First-principles data

α-boron suboxide by BLYP => cell volume per atom 7.5 A^3/atom; vs measured: volume 7.34 Å³/atom (diffraction)
cubic Laves phase YFe2 by r2SCAN+D4 => cell volume per atom 16.5 A^3/atom
Li2ZnGe in F-43m by RPBE => cell volume per atom 15.3 A^3/atom; vs measured: volume 14.28 Å³/atom (diffraction)
cerium tritelluride in Cmcm, no. 63 by r2SCAN+rVV10 => cell volume per atom 31.5 A^3/atom; vs measured: CeTe3 (Ama2): volume 31.13 Å³/atom (diffraction)
Eu2ZnGe2OS6 in P-421m, no. 113 by DFT (LDA) => cell volume per atom 20.8 A^3/atom
SrMg3SiN4 in I41/a, no. 88 by r2SCAN0 => cell volume per atom 12.3 A^3/atom; vs measured: volume 12.40 Å³/atom (293 K, diffraction)
half-Heusler HfCoSb in F-43m by r2SCAN+rVV10 => cell volume per atom 18.1 A^3/atom
perovskite rubidium manganese trifluoride in Pm-3m, no. 221 by hybrid DFT (HSE06) => cell volume per atom 15.4 A^3/atom